Calculated properties

At the DFT-HSE06 level, YSbTe (I4/mmm) shows a calculated Eg (with SOC) of 0.00 eV. According to r2SCAN+rVV10, Tl2U3S8 (C2/m) has a calculated Eg (with SOC) of 0.00 eV. At the DFT-r2SCAN level, CaPtCu (Imma) shows a calculated Eg (with SOC) of 0.00 eV. According to DFT-r2SCAN, PdPt2Se4 (Fd-3m) has a calculated Eg (with SOC) of 0.00 eV. According to DFT-r2SCAN, V5W5Si6 (Cm) has a calculated Eg (with SOC) of 0.00 eV. At the DFT-r2SCAN level, Y2Pd3PtGa4 (P-4m2) shows a calculated Eg (with SOC) of 0.00 eV. At the DFT-HSE06 level, BiSnTe2 (Cmcm) shows a calculated Eg (with SOC) of 0.00 eV. According to DFT-r2SCAN, YSc2Hf (C2/m) has a calculated Eg (with SOC) of 0.00 eV. At the DFT-HSE06 level, Li2SrAg2Sb2 (R-3m) shows a calculated Eg (with SOC) of 0.00 eV. At the DFT-r2SCAN level, full-Heusler Co2MnSn shows a calculated Eg (with SOC) of 0.00 eV. According to DFT-r2SCAN, TaNb6Pd (Pm-3) has a calculated Eg (with SOC) of 0.00 eV. According to DFT-r2SCAN, Mg5Ir2AgIn2 (P4/mbm) has a calculated Eg (with SOC) of 0.00 eV. According to DFT-HSE06, Sn5As4S (I4/mmm) has a calculated Eg (with SOC) of 0.00 eV. At the DFT-HSE06 level, CuP15 (P-1) shows a calculated Eg (with SOC) of 1.78 eV. At the DFT-r2SCAN level, YbCoH4 (Cmcm) shows a calculated Eg (with SOC) of 0.00 eV. At the DFT-r2SCAN level, NaYbSe2 (R-3m) shows a calculated Eg (with SOC) of 0.00 eV. In the lab, it shows a band gap of 1.9 eV (optical absorption).